Computed values

Mn6Ga2C (P4/mmm) by DFT-r2SCAN => net magnetic moment 0.55 μB per atom
S4Se2Ta2V (C2/m) by r²SCAN+rVV10 => largest atomic moment 1.84 μB, magnetisation 0.00 T, size of the spin polarisation at Fermi level 0.00 %, lead of parallel spins over the best other order -95 meV per magnetic atom
alpha-O2Pt (P6_3mc) by HSE06+D3 => net magnetic moment 0.00 μB per atom
Sb2(SeO3)3 (P21/c) by DFT-HSE06 => net magnetic moment 0.00 μB per atom
Se2Ta3Te4 (C2/m) by r²SCAN+rVV10 => elongation of the equilibrium shape 1.02, flatness of the equilibrium shape 2.64, share of the equilibrium shape on its main form of face 48 %, mean surface energy of the equilibrium shape 0.37 J/m², formation energy of a 5 nm particle -0.498 eV per atom, sphericity of the equilibrium shape 0.78
Ca4N4Zr(100) slab (P-1) by DFT-r2SCAN => surface energy 1.16 J/m²
BaY2Te4 (Pnma) by r²SCAN+rVV10 => volume 35.5 Å³ per atom [measured: volume = 34.95 Å³/atom (diffraction)]
Rb3U4O12 (Im-3m) by DFT-r2SCAN => volume 16.6 Å³ per atom
Cd7Cu16MgS32Si8 (Cm) by DFT-HSE06 => density 4.11 g/cm³, energy above competing phases 0 meV/atom
chalcopyrite As2BeSi by HSEsol => net magnetic moment 0.00 μB per atom
PdSiZr4(100) slab (P4/mcc) by DFT-r2SCAN => work function 3.74 eV
beta-FeSi2 by DFT-PBEsol => formation energy -0.55 eV per atom [measured: formation enthalpy = -81.17 kJ/mol]
As24Cd11Re (P2) by r²SCAN+rVV10 (remark: the magnetic order is undecided) => net magnetic moment 0.00 μB per atom
IrNi3Zr4 (Pmm2) by DFT-r2SCAN => volume 17.1 Å³ per atom
La3NZn(100) slab (Pm-3m) by DFT-r2SCAN => surface energy 0.72 J/m²
In2MgN2 (R-3m) by r²SCAN+rVV10 => volume 14.4 Å³ per atom